| crystal | symmetry | case | experiment | theory | remark | result |
|---|---|---|---|---|---|---|
| ScGa3In2N6 | P3m1, trigonal | lattice parameters set to In2Ga3AlN6 values | - | DFT-PBEsol | - | mean electron mass 0.17 m_e |
| Hg3MgS2Se2 | P3m1, trigonal | - | - | PET-OMAD-S (machine-learned potential) | - | volume 26.4 Å³/atom |
| Li3In | Fm-3m | -1.5% uniaxial strain along [110] | - | DFT-PBE | - | density 3.087 g/cm³; mean distance to the nearest neighbour 2.862 Å; shortest distance from In to its first shell of neighbours 2.866 Å; longest distance from In to its first shell of neighbours 2.880 Å; mean transverse strain 0.480 % |
| Ta2GaScO8 | Imm2, orthorhombic | - | - | SevenNet-0 (machine-learned potential) | - | shear modulus (Hill average) 85.94 GPa; Young's modulus (Hill average) 224.1 GPa |
| Na2H2OS | Pm, monoclinic | - | - | GW (G₀W₀@PBE) | - | calculated band gap 5.34 eV |
| ordered W0.75Mo0.25S2 | Imm2, orthorhombic | - | W0.75Mo0.25S2 (alloy, P63/mmc): optical gap = 1.9 eV (1 layer, reflectance contrast at room temperature) | PBE+D3(BJ) | - | calculated band gap 0.85 eV |
| ReVS2Se2 | P-6m2 | - | - | PET-OMat-S (machine-learned potential) | doubtful: it includes the strain energy of another functional's geometry | energy of formation -0.48 eV/atom |
| Al2PAs | P-4m2 | - | - | DFT-PBEsol | - | lattice constant a 3.942 Å; lattice constant c 5.575 Å; density 3.064 g/cm³; mean distance to the nearest neighbour 2.400 Å |